Calculated properties

Task: estimate the r2SCAN result for Ga4Al2P3As3 (P-4m2).
Answer: average volume per atom 21.5 A^3/atom

Q: What does PBEsol give for Be2CuAlTe4 (I-42m)?
A: The average volume per atom is 24.4 A^3/atom.

Task: estimate the PBEsol result for CuPRu (F4̄3m).
Answer: average volume per atom 13.2 A^3/atom

Task: estimate the r²SCAN-L result for Ca₆Cd₃Ga₂Mg (I4mm).
Answer: average volume per atom 26.7 A^3/atom

Task: estimate the WC result for AsB₂Sb (R3m).
Answer: average volume per atom 16.1 A^3/atom

Q: What does r²SCAN+rVV10 give for ZrMoZn6 (P4/mmm)?
A: The average volume per atom is 15.2 A^3/atom.

When As2O3 (P21/c) is measured, the volume is 16.34 Å³/atom (298 K, diffraction).
Q: What does PET-OMat-S (machine-learned potential) give for arsenic trioxide (Fdd2)?
A: The average volume per atom is 19.9 A^3/atom.

Task: estimate the r2SCAN result for K2NiF4-type rubidium tetrafluoromanganate(II).
Answer: average volume per atom 17.6 A^3/atom

Task: estimate the GFN1-xTB (tight binding) result for B₄InP₅ (Imm2) (remark: doubtful: it relaxed to a cell whose proportions differ from the given one's by over 8%).
Answer: average volume per atom 14.0 A^3/atom

Q: What does PBEsol give for NiPSe (Pmn2₁)?
A: The average volume per atom is 15.4 A^3/atom.

In experiments on RuS2 (Pa-3) at ambient pressure, the volume is 14.72 Å³/atom (diffraction).
Q: What does r2SCAN give for laurite (ruthenium disulfide) (at a pressure of 6 GPa)?
A: The average volume per atom is 14.4 A^3/atom.

Task: estimate the PET-MAD-S 1.6 (machine-learned potential) result for BaCuSbSe₃ (P2₁/m).
Answer: average volume per atom 27.6 A^3/atom

Q: What does vdW-DF3-opt2 give for Co2NbSi2 (I4/mmm)?
A: The average volume per atom is 12.6 A^3/atom.

Q: What does AM05 give for Br₄Cu₂Zn (P4̄2m)?
A: The average volume per atom is 25.2 A^3/atom.

Task: estimate the SevenNet-0 (machine-learned potential) result for Ti2PtRhCu2Al2 (P-4m2) (remark: doubtful: it relaxed to a cell whose proportions differ from the given one's by over 8%).
Answer: average volume per atom 14.2 A^3/atom

Task: estimate the vdW-DF3-opt2 result for In₂NP (P3m1).
Answer: average volume per atom 20.6 A^3/atom